First-principles data

When RuRh₄ (I4/m, No. 87) is calculated with DFT (r2SCAN), the volume is 13.7 Å³/atom.

When RbKH₂I₄ (I422, No. 97) is calculated with DFT (r2SCAN), the volume is 36.6 Å³/atom.

We ran DFT (r2SCAN) on HfSi3Ge3C7 (Cm) and found that its volume is 11.8 Å³/atom.

We ran SevenNet-0 (machine-learned potential) on AgCuF6 (R-3) and found that its volume is 14.8 Å³/atom.

When L1₂-ordered Pd₃Ag is calculated with DFT (r2SCAN), the volume is 15.4 Å³/atom.

When MgCu₂GeS₃Se (Cm, No. 8) is calculated with hybrid DFT (HSE06), the volume is 20.2 Å³/atom.

When LaScO₃ (P2₁/m, No. 11) is calculated with hybrid DFT (HSE06), the volume is 15.9 Å³/atom. Experimentally, LaScO3 (Pnma) has a volume of 13.31 Å³/atom (diffraction).

We ran hybrid DFT (HSE06) on Pb₄Cd₂TeSe₅ (C2, No. 5) and found that its volume is 28.2 Å³/atom.

When NpO₂F₂ (R-3m, No. 166) is calculated with rev-vdW-DF2, the volume is 15.4 Å³/atom.

We ran DFT (r2SCAN) on W2Al (P-3m1) and found that its volume is 15.5 Å³/atom.

We ran vdW-DF3-opt2 on BaMg₂PNO₈ (P3, No. 143) and found that its volume is 14.5 Å³/atom.

We ran DFT (r2SCAN) on LiScTiRuO₆ (P2₁, No. 4) and found that its volume is 10.2 Å³/atom.

When BaCuBSe₃ (C2/m, No. 12) is calculated with DFT-PBEsol, the volume is 23.4 Å³/atom.

We ran r2SCAN+rVV10 on Mo₂RhNi (Pmmm, No. 47) and found that its volume is 13.6 Å³/atom.

We ran PET-OMat-S (machine-learned potential) on ZnCd5S2SeTe3 (Cm) and found that its volume is 30.5 Å³/atom.

When RePt3Fe4 (Fmm2) is calculated with PET-OMat-S (machine-learned potential) (remark: not the ground state), the volume is 12.7 Å³/atom.

We ran hybrid DFT (HSE06) on Bi₃Sb₃Te₈ (C2/m, No. 12) and found that its volume is 34.3 Å³/atom.

When Cu₂BiSbS₂F₄ (Amm2, No. 38) is calculated with DFT-PBEsol, the volume is 17.0 Å³/atom.

We ran SG4 on V6AlFeN2 (Amm2) and found that its volume is 11.3 Å³/atom.

We ran GAM on Ga₃AlAs₃Sb (Cm, No. 8) and found that its volume is 26.3 Å³/atom.

When La₈PtAu₂ (C2/m, No. 12) is calculated with PET-MAD-S 1.6 (machine-learned potential), the volume is 30.3 Å³/atom.

We ran CHGNet 0.3.0+D3(BJ) (machine-learned potential) on UO2F2 (R-3m) and found that its volume is 16.2 Å³/atom. When it is measured, the volume is 16.03 Å³/atom (diffraction).

When ZrCoCu₂ (Fmmm, No. 69) is calculated with BEEF-vdW, the volume is 14.1 Å³/atom.

We ran DFT-PBEsol on VMo (P4/nmm, No. 129) and found that its volume is 14.1 Å³/atom.